Formula & Space group & Case & Theory & Remark & top zone-centre optical mode [cm⁻¹] & expt. \\
\hline
Mg2SnSiN4 & I-42m & at 5 GPa & DFT (r2SCAN) & without LO-TO splitting & 814 & - \\
ordered Mg$_{0.5}$Zn$_{0.5}$Te & #26 & (100)-plane biaxial strain: -1.2% & DFT (PBEsol) & without LO-TO splitting & 262 & - \\
CdZn3Se4 & Amm2 & - & DFT (PBEsol) & without LO-TO splitting & 227 & - \\
ordered Si$_{0.5}$Ge$_{0.5}$ & #69 & under 3 GPa & DFT (PBEsol) & without LO-TO splitting & 508 & Si0.5Ge0.5 (diamond-type random alloy, Fd-3m): highest zone-centre phonon 490 cm⁻¹ (film, 300 K, Raman scattering) \\
Al$_{4}$CuPt & #166 & - & hybrid DFT (HSE06) & without LO-TO splitting & 293 & - \\
ordered Sc$_{0.25}$Ga$_{0.5}$Al$_{0.25}$N & #111 & - & PET-OMat-S (machine-learned potential) & without LO-TO splitting & 675 & - \\
Pb2MgSSe2 & Imm2 & on the lattice of Pb2CdSSe2 & DFT (r2SCAN) & without LO-TO splitting & 205 & - \\
VGaFe2 & P4/mmm & - & SevenNet-l3i5 (machine-learned potential) & without LO-TO splitting & 286 & - \\